Simulation summary

## tetragonal ErIrSi3 (space group No. 107)
DFT-r2SCAN results
total magnetic moment per atom: 0.5 μB/atom

## rocksalt MnO
DFT-HSE06 results
remark: not the ground state
total magnetic moment per atom: 2.5 μB/atom

## LaAuCuGaSn (space group Pma2), 2 + 2 superlattice
DFT-r2SCAN results
remark: doubtful
average DOS within approximately ±0.4 eV of the Fermi level: 0.396 states/eV per atom

## monoclinic Sc3BiSbTe (space group No. 10), 1 + 1 superlattice
DFT-PBEsol results
average DOS within approximately ±0.4 eV of the Fermi level: 0.436 states/eV per atom

## hexagonal BaHgGe (space group No. 194)
PBEsol+D3(BJ) results
average DOS within approximately ±0.4 eV of the Fermi level: 0.344 states/eV per atom

## tetragonal LiBS2 (space group No. 122)
DFT-PBEsol results
mean atomic volume: 14 Å^3/atom

## orthorhombic TiNiPt2Ga2 (space group No. 38)
DFT-r2SCAN results
calculated band gap: 0.0 eV

## orthorhombic VMoGe4 (space group No. 65), 1 + 1 superlattice
DFT (LDA) results
average DOS within approximately ±0.4 eV of the Fermi level: 0.380 states/eV per atom

## MoPt2-type VPt2 (space group Immm)
WC results
calculated band gap: 0.0 eV

## RbCuC2 (space group P4/mmm)
DFT (LDA) results
electron band mass: 0.53 mₑ

## tetragonal ZrNi2SiGe (space group No. 107), 1 + 1 superlattice
SevenNet-l3i5 (machine-learned potential) results
mean atomic volume: 14 Å^3/atom

## monoclinic Sc2AlGaN4 (space group No. 6), 1 + 1 superlattice
MACE-MPA-0 (machine-learned potential) results
shear modulus (VRH average): 48.28 GPa
polycrystalline Young's modulus (Hill): 130.3 GPa
highest phonon frequency at q = 0 for the cell used in the calculation: 627.6 1/cm
isotropic Poisson ratio (VRH): 0.350
longitudinal wave velocity of the polycrystalline aggregate: 7.281 km/s
speed of sound (shear waves, polycrystal): 3.498 km/s

## rhombohedral Ba3Sr3Sn2O2 (space group No. 166), 1 + 1 superlattice
DFT (LDA) results
mean atomic volume: 28 Å^3/atom

## AuAlSn (space group P42/mmc), 1 + 1 superlattice
WC results
mean atomic volume: 22 Å^3/atom

## TiCu2Al (space group P4/mmm)
MACE-MPA-0 (machine-learned potential) results
remark: doubtful: it relaxed to a cell whose proportions differ from the given one's by over 8%
E_f: -0.2 eV atom⁻¹

## Mg2Sn2SbPAs2 (space group P1), 1 + 1 superlattice
DFT-HSE06 results
mean interatomic distance between antimony and its 4 nearest neighbouring atoms: 2.784 angstrom

## monoclinic Zr2HfTiSi4 (space group No. 4), 2 + 2 superlattice
DFT-r2SCAN results
mean atomic volume: 17 Å^3/atom

## rhombohedral CdHgSe2 (space group No. 166)
DFT-HSE06 results
calculated band gap: 0.0 eV

## Lu (space group P63/mmc)
DFT-HSE06 results
mean atomic volume: 31 Å^3/atom
experiment: volume = 29.50 Å³/atom (diffraction)

## orthorhombic SnSb (space group No. 53), 4 + 4 superlattice
DFT-r2SCAN results
density ρ: 7.029 g/cm^3
mean nearest-neighbour (NN) spacing: 3.079 angstrom
mean interatomic distance between tin and its 6 nearest neighbouring atoms: 3.114 angstrom
mean interatomic distance between antimony and its 6 nearest neighbouring atoms: 3.133 angstrom
experiment: SnSb (phase not stated): density = 6.94 g/cm³

## tetragonal LaCoGe2Si (space group No. 107)
SCAN results
remark: doubtful: it includes the strain energy of another functional's geometry
E_f: -0.6 eV atom⁻¹

## cubic antiperovskite Ca3GeO
DFT-HSE06 results
calculated band gap: 0.5 eV
experiment: Ca3GeO (Imma): band gap = 0.8 eV (powder, diffuse reflectance)

## BaSrCaMg (space group Pmm2), 3 + 3 superlattice
DFT-r2SCAN results
bulk elastic modulus: 15 GPa

## Na2SrCaSb2 (space group P-4m2), 2 + 2 superlattice
DFT-PBEsol results
remark: doubtful
harmonic mean of the directional hole effective masses: 3.247 mₑ